[LDA] KNaSe in P4/nmm: calculated minimum direct energy gap = 2.249 eV
[vdW-DF2] LiBeN in P2₁/c: calculated minimum direct energy gap = 3.208 eV
[LDA (VWN)] BaCaTi₂O₆ in Fm3̄m: calculated minimum direct energy gap = 1.790 eV
[GGA-PBEsol] 33R-SiC, -0.8% axial strain in the [0001] direction: calculated minimum direct energy gap = 3.005 eV [expt.: unstrained SiC (3C, F-43m): smallest direct gap = 6.0 eV (298 K)]
[LDA] Mo₂Te₃S, two-dimensional structure, strained +1.2% along both in-plane axes: calculated minimum direct energy gap = 1.164 eV
[optB88-vdW] Al3Ta3N8 in R-3m: calculated minimum direct energy gap = 1.584 eV
[GGA-PBEsol] W₃MoO₁₂ in P4, (001) plane strained biaxially by +1%: calculated minimum direct energy gap = 0.428 eV
[GGA-PBEsol] HfMoO₅ in Pm, (001) plane strained biaxially by +1.5%: calculated minimum direct energy gap = 0.744 eV
[PW91] PbSi3C4 in Cm: calculated minimum direct energy gap = 1.670 eV
[PBE0] YTaO₄ in I4̄m2, lattice parameters set to ScTaO₄ values: calculated minimum direct energy gap = 5.370 eV [expt.: unstrained YTaO4 (C2/c): band gap = 5.0 eV (transmittance)]
[GLLB-SC] MgCdTe₂ in P3m1: calculated minimum direct energy gap = 2.496 eV
[rSCAN] Na2PdC2 in P-3m1, at 2.5 GPa: calculated minimum direct energy gap = 1.070 eV [expt.: Na2PdC2 (P-3m1) at ambient pressure: smallest direct gap = 2.09 eV (powder, diffuse reflectance)]
[HSE06@PBE] thortveitite-type Mg₂As₂O₇, -2% axial strain in the [100] direction: calculated minimum direct energy gap = 4.943 eV
[HSE06@PBE] Bi₃PO₇ in P1̄: calculated minimum direct energy gap = 3.486 eV
[GW (G₀W₀@PBEsol)] GaAlN₂ in P3m1: calculated minimum direct energy gap = 3.964 eV
[HSE] Pb₃In₂O₅F₂ in I4/mmm: calculated minimum direct energy gap = 3.193 eV